DFT results

Experimentally, unstrained V2O5 (Pmmn) has a volume of 12.80 Å³/atom (292 K, diffraction). Within PBE+D3(BJ), V2O5 (P-1) (+1% biaxial strain in the (100) plane) is found to have a cell volume per atom of 13.2 Å3/atom.
Within DFT (PBEsol), Ge3SSe5 (P3m1) is found to have a density of states N(E) averaged over approximately EF ± 0.2 eV of 0.252 states/eV per atom.
KLaTi2O6 (P4/mmm) (on the lattice of KLaHf2O6) was studied in HSE06 hybrid DFT, where its calculated electronic band gap equals 2.89 eV.
Ga5BN4P2 (P3m1) (on the lattice of Ga5BN4As2) was studied in r2SCAN meta-GGA, where its density of states N(E) averaged over approximately EF ± 0.4 eV equals 0.041 states/eV per atom.
Within PET-MAD-S 1.6 (machine-learned potential), Ga3Al3N4P2 (Cm) is found to have a bulk modulus B0 of 148 GPa.
MgAl2S2Se2 (R-3m) was studied in PBE+D3(BJ), where its bulk modulus B0 equals 39 GPa.
In the lab, unstrained YIn3 (Pm-3m) shows a band gap of 0 eV (a metal, no gap). Within r2SCAN meta-GGA, YIn3 (Pm-3m) (on the lattice of YTl3) is found to have a calculated electronic band gap of 0.00 eV.
Within DFT (PBE), BaPO3 (P21/c) (+3% uniaxial strain along [100]) is found to have a cell volume per atom of 18.1 Å3/atom.
Within DFT (PBEsol), ZnIn2GeO6 (I4/m) is found to have a calculated electronic band gap of 0.28 eV.
Within EAM (force field), ZrTi2 (P6/mmm) (+1.5% biaxial strain in the (0001) plane, other dimensions held) (remark: without LO-TO splitting) is found to have a maximum zone-center phonon frequency (no LO-TO splitting) of 253 cm-1.
When WO3 (P4/nmm) is measured, a = 5.303, c = 3.935 Å (diffraction). When WO3 (P21/c) is measured, the density is 7.16 g/cm³ (specific gravity). alpha-WO3 (P4/nmm) was studied in DFT (PBE), where its ρ equals 6.707 g/cc, its mean nearest-neighbour distance equals 1.839 Å, its lattice parameter a equals 5.361 Å, its unit cell dimension c equals 3.995 Å and its shortest distance between tungsten and a neighbouring atom equals 1.765 Å.
Experimentally, VO2 (P21/c) has a volume of 9.84 Å³/atom (diffraction). VO2 (I4/m) was studied in r2SCAN meta-GGA, where its cell volume per atom equals 11.9 Å3/atom.
Nb6SiAs (Pm-3) was studied in r2SCAN meta-GGA (remark: doubtful: it includes the strain energy of another functional's geometry), where its enthalpy of formation equals -0.43 eV atom⁻¹.
Within GLLB-SC, ordered Mg0.5Zn0.5O (R-3m) is found to have a conduction-band effective mass of 0.32 mₑ.
Within PBE+D3(BJ), ordered Rb0.6Na0.4Br (I4/mmm) is found to have a calculated Eg^dir of 3.744 eV.
Within DFT (PBEsol), a free-standing 2D crystal of GeS is found to have a conduction band minimum below the vacuum level of 3.33 eV.